DFT results

(0001) rhombohedral Cu3 In1 O2 surface [R-3m], film 6.5 angstroms in thickness; PBEsol+D3(BJ); electron affinity: 3.89 eV
PtPdSi [I-4m2], Al substituting for Si, 1 in 8; optB88-vdW; electronic density of states near the Fermi level (within about 0.4 eV): 0.370 states/eV per atom
YNbO4 [P2/c], Zr substituting for Y, 1 in 4; PBE; calculated maximum bandgap in the neighbourhood of the Fermi energy: 3.178 eV; calculated energy of the lowest unoccupied state relative to the highest occupied state: 0.112 eV; vs observed: undoped YNbO4 (C2/c): band gap = 4.1 eV (powder, absorption edge and luminescence excitation)
B6P5As [Cm]; GFN1-xTB (tight binding); bulk modulus B: 161 GPa
(110) gallium arsenide surface, film 8.0 angstroms in thickness; PBE+SOC; electron affinity: 3.80 eV; vs observed: electron affinity = 4.07 eV (single crystal, (110) face, photoelectric threshold minus gap)
orthorhombic iron diarsenide [Pnnm], substitutional iridium impurity at the iron site (Ir_Fe), site fraction 1/8; HSE06 (remark: doubtful: the run may have ended in a false, metastable or unconverged electronic or spin state); calculated maximum bandgap in the neighbourhood of the Fermi energy: 0.402 eV; calculated energy of the lowest unoccupied state relative to the highest occupied state: 0.402 eV; net μ_spin per cell: 1 μB; highest spin moment of any atom: 1.029 μB; vs observed: undoped FeAs2 (marcasite, Pnnm): band gap = 0.2 eV
hexagonal Br1 Cl2 I1 Sr2 [P-6m2]; PET-OMAD-S (machine-learned potential); V/N: 42.9 Å3/atom
orthorhombic BST50 [Amm2], neutral vacancy on the oxygen sublattice (V_O) (site 2 of 4), 30 atoms/cell; optB88-vdW (remark: doubtful: the moment doesn't fit the electron count, so bands are partly filled on this k-mesh); calculated maximum bandgap in the neighbourhood of the Fermi energy: 2.110 eV; calculated energy of the lowest unoccupied state relative to the highest occupied state: 0.000 eV; vs observed: BaSrTi2O6 (alloy, Pm-3m): band gap = 3.46 eV (film, optical absorption edge)